We ran revM06 on anatase TiO₂ (I4₁/amd) (uniaxially strained by -1.5% along [100], zero transverse strain) and found that its onset of strong absorption (10 per μm) is 6.252 eV, its reflectance at 589 nm is 12.76 %, its refractive index at 589 nm is 2.111, its extinction coefficient at 589 nm is 0.000, its refractive index at 193 nm is 2.927 and its extinction coefficient at 193 nm is 0.271. Measurements on unstrained TiO2 (anatase, I41/amd) find a refractive index of 2.45.
We ran DFT-r2SCAN on Ba₂ScBiO₆ (R3̄) and found that its calculated band gap is 2.31 eV.
We ran HSE06+D3 on C₄H₄O₂ (P1̄) and found that its lattice constant a is 4.958 Å, its lattice constant b is 6.911 Å, its lattice constant c is 7.032 Å, its density is 1.371 g/cm³, its mean distance to the nearest neighbour is 1.127 Å and its shortest distance from O to its first shell of neighbours is 1.012 Å. As measured, it has a = 5.067, b = 7.064, c = 7.163 Å (single crystal, 226 K, single-crystal X-ray diffraction, on the paper's own axes).
When Co₅Ga₄Al (P4/mmm) (+0.75% [110] uniaxial strain) is calculated with DFT-r2SCAN, the energy relative to the unstrained cell is 0.582 meV/atom and the uniaxial stress, positive in tension is 2.033 GPa.
When RhCo₄Ga₅ (P4/mmm) (+0.5% [001] uniaxial strain) is calculated with DFT-r2SCAN, the net moment is 0.19 μB/atom.
We ran N12-SX on NbO (Pm3̄m) and found that its density of states within about 0.2 eV of the Fermi level is 0.225 states/eV per atom.
When UAl₂ (Fd3̄m) is calculated with DFT-HSE06 (remark: doubtful), the energy of formation is -0.36 eV/atom. When it is measured, the formation enthalpy is -92.3 kJ/mol (C15, 298 K).
When SnSi₄ (I4̄m2) (-2% (001) biaxial strain) is calculated with DFT-r2SCAN, the volume is 22.1 Å³/atom.
When SrCuAs (I4₁md) is calculated with PET-OMat-S (machine-learned potential), the elastic constant C44 is 31.50 GPa, the Poisson's ratio (Hill average) is 0.237, the longitudinal speed of sound in a polycrystal is 4.291 km/s, the transverse speed of sound in a polycrystal is 2.518 km/s and the elastic Debye temperature is 293.2 K.
We ran DFT-HSE06 on HfTiCu (Cmmm) and found that its volume is 17.2 Å³/atom.
When GaAl₄As₂Sb₃ (I4̄m2) (-1.5% biaxial strain in (001), no Poisson relaxation) is calculated with DFT-PBEsol, the calculated smallest direct gap is 0.909 eV.
When In₃GaP₄ (Amm2) is calculated with DFT-r2SCAN, the mean electron mass is 0.09 m_e.
We ran SG4 on TiCu₆Al₅ (Cmmm) and found that its volume is 13.2 Å³/atom.
We ran DFT-PBEsol on Ba₂GaO₃Br (P4/nmm) (external pressure of 3 GPa) and found that its mean electron mass is 0.35 m_e.
We ran rVV10 on C₂₄H₁₆S₂ (P2₁/c) (external pressure of 1 GPa) and found that its volume is 9.1 Å³/atom. Experimentally, C24H16S2 (P21/c) at ambient pressure has a volume of 10.14 Å³/atom (293 K, diffraction).
When Cu₂MnGeS₄ (I4̄2m) (+2% (001) biaxial strain) is calculated with DFT-r2SCAN, the lattice constant a is 5.497 Å, the lattice constant c is 10.19 Å, the density is 4.131 g/cm³, the mean distance to the nearest neighbour is 2.290 Å, the shortest distance from Cu to its first shell of neighbours is 2.302 Å and the longest distance from Cu to its first shell of neighbours is 2.302 Å. In the lab, unstrained Cu2MnGeS4 (orthorhombic, Pmn21) shows a density of 4.0999 g/cm³ (X-ray density).
We ran AM05 on FePd₄ (I4/m) (magnetic ordering: 120° spiral) and found that its net moment is 0.00 μB/atom.
When Co₂RuSi₂ (R3m) is calculated with PBEsol+DMFT, the largest lasting moment of a d shell in the paramagnet is 0.334 μB, the largest instantaneous moment of a d shell is 1.442 μB and the mass enhancement of the quasiparticles is 1.484.
When Mg₃CdBeSeTe₄ (Cm) is calculated with MACE-MPA-0 (machine-learned potential) (remark: without LO-TO splitting), the top optical phonon is 462 cm-1.
When PtV₂SnS₈ (P2/m) is calculated with r2SCAN+D3(BJ), the density of states within about 0.4 eV of the Fermi level is 0.407 states/eV per atom, the spin polarisation near the Fermi level is 66.21 %, the shear modulus (Hill average) is 23.78 GPa, the Young's modulus (Hill average) is 60.52 GPa, the largest spin moment on one atom is 1.258 μB and the Poisson's ratio (Hill average) is 0.272.
When Sc₂Sn₂O₇ (C2/m) is calculated with DFT-r2SCAN, the energy of formation is -2.63 eV/atom.
We ran HISS on C₃₄H₂₀F₄O₂ (P1̄) (external pressure of 1.5 GPa) and found that its calculated smallest direct gap is 1.722 eV.
We ran AM05 on Rb₂SiH₅F (I4mm) and found that its shear modulus (Hill average) is 9.34 GPa, its Young's modulus (Hill average) is 23.67 GPa, its elastic constant C11 is 33.81 GPa, its elastic constant C12 is 10.42 GPa and its elastic constant C13 is 9.77 GPa.
When Cd₃SSe₂ (P3m1) (uniaxially strained by +3.6% along [0001], zero transverse strain) is calculated with SevenNet-l3i5+D3(BJ) (machine-learned potential), the energy relative to the unstrained cell is 8.918 meV/atom and the uniaxial stress, positive in tension is 2.852 GPa.